Within BEEF-vdW, HfTi2SiC4 (space group P3m1) is found to have a volume of 13.2 Å^3/atom.

hcp Pb (space group P63/mmc) (started as hcp) was studied in PET-OMAD-S (machine-learned potential), where its Hill-averaged shear modulus GH equals 7.54 GPa, its Young's modulus (Voigt–Reuss–Hill average) equals 21.26 GPa, its E − E_fcc equals 6.79 meV atom⁻¹, its ν_VRH equals 0.410, its polycrystalline longitudinal sound velocity equals 2.080 km s⁻¹ and its isotropic aggregate VS equals 0.811 km s⁻¹. In the lab, Pb (Fm-3m) shows a Poisson's ratio of 0.441 (291 K), a longitudinal speed of sound of 2.16 km/s (polycrystal, 295 K) and a transverse speed of sound of 700 m/s (rolled). In the lab, Pb (fcc, Fm-3m) shows a shear modulus of 5.59 GPa and a Young's modulus of 16 GPa (298 K).

Within DFT (r2SCAN), B7NP6 (space group I-4m2) (-1.2% uniaxial deformation along [001]) (remark: without LO-TO splitting) is found to have a top zone-centre optical mode of 885 cm⁻¹.

ordered W0.5Mo0.5Te2 (space group R3m) was studied in evGW0@r2SCAN, where its calculated lowest direct bandgap equals 1.504 eV.

Hf2NbBi (space group P4/mmm) (on the lattice of Hf2NbSb) was studied in DFT-PBEsol, where its calculated bandgap equals 0.00 eV.

Pb3Sc4O9 (space group R-3) (in the unit cell of Ba3Sc4O9) was studied in evGW@r2SCAN, where its calculated bandgap equals 3.15 eV.

Within SevenNet-0 (machine-learned potential), CuAg2C3N3Se3 (space group Cm) is found to have a heat of formation of 0.24 eV per atom.

In3Ga3SSe5 (space group Cm) was studied in MS0, where its effective mass of electrons equals 0.16 m0.

CaPd5Si (space group P4/mmm) was studied in LDA (VWN), where its average DOS within approximately ±0.2 eV of the Fermi level equals 0.337 states/eV per atom.

Within DFT (r2SCAN), TiSi3C4 (space group R3m) is found to have an effective mass of electrons of 0.87 m0.

VNi2 (space group Cmcm) was studied in hybrid DFT (HSE06), where its average DOS within approximately ±0.2 eV of the Fermi level equals 0.346 states/eV per atom, its spin polarisation in the vicinity of the Fermi level equals -5.99 % and its highest spin magnetic moment among all atomic sites equals 0.598 Bohr magnetons.

Sc2RuIr (space group P4/mmm) was studied in DFT (r2SCAN) (remark: doubtful), where its average DOS within approximately ±0.2 eV of the Fermi level equals 0.431 states/eV per atom and its Fermi-surface average of vF equals 6.556 10⁵ m/s.

LaYSeTe (space group R3m) was studied in MS2, where its heat of formation equals -1.79 eV per atom.

Within DFT (r2SCAN), Zn7S2Se2Te3 (space group C2/m) (remark: without LO-TO splitting) is found to have a top zone-centre optical mode of 250 cm⁻¹.

Within DFT (r2SCAN), FeF4 (space group Cmmm) (+0.75% uniaxial deformation along [100]) (remark: not the ground state) is found to have a highest spin magnetic moment among all atomic sites of 3.191 Bohr magnetons.

Within DFT-PBEsol, GaFeN8 (space group P-1) (remark: doubtful: two programs disagree under PBEsol) is found to have a heat of formation of 0.40 eV per atom.